First-principles data

With SevenNet-0 (machine-learned potential), we obtain for MgIr4Ga3 [R-3m] (at 8 GPa) a mean atomic volume of 14 Å3/atom. Calculations on cubic RuCaBaBO6 [F-43m] with r2SCAN (remark: not the ground state) yield a mean atomic volume of 11 Å3/atom. With HSE06, we obtain for triclinic Ga3In3NP4As [P1] a mean atomic volume of 21 Å3/atom. Calculations on rhombohedral VLiSe2 [R3m] (ε_biax = +1.5% in the (0001) plane) with PBEsol yield a mean atomic volume of 17 Å3/atom. Calculations on tetragonal Al5CoIr4 [P4/mmm] with r2SCAN yield a mean atomic volume of 13 Å3/atom. Calculations on CsInBr3 [R-3] with PBEsol yield a mean atomic volume of 37 Å3/atom. Calculations on C4H9NO4Se [Pc] with HSE06+D3(BJ) (remark: doubtful: the cell isn't fully relaxed) yield a mean atomic volume of 10 Å3/atom. With PET-OMat-S+D3(BJ) (machine-learned potential), we obtain for monoclinic Sn3Nb2S10 [C2/m] a mean atomic volume of 22 Å3/atom. Calculations on cubic SiTe2 [Pa-3] with HISS yield a mean atomic volume of 25 Å3/atom. Calculations on monoclinic AlIn4PAs4 [Cm] with r2SCAN yield a mean atomic volume of 27 Å3/atom. With MACE-MPA-0 (machine-learned potential), we obtain for trigonal InTe2 [P-3m1] (ε_biax = -0.5% in the (10-10) plane) (remark: doubtful: this method may have relaxed the cell to another structure than the given one) a mean atomic volume of 32 Å3/atom. Calculations on orthorhombic SnPt7Pd [Imm2] with PBEsol yield a mean atomic volume of 15 Å3/atom. Calculations on trigonal Sn2CuNi8Pt [P3m1] with r2SCAN yield a mean atomic volume of 12 Å3/atom. With PBEsol, we obtain for Cd3Zn2STe4 [Cm] a mean atomic volume of 29 Å3/atom. With HSE06+D3(BJ), we obtain for triclinic C16H4F6P2Se2 [P-1] a mean atomic volume of 13 Å3/atom. When PdSe2 (Pbca) is measured, the volume is 21.20 Å³/atom (diffraction). With r2SCAN+D3(BJ), we obtain for PdSe2 [C2/c] a mean atomic volume of 20 Å3/atom.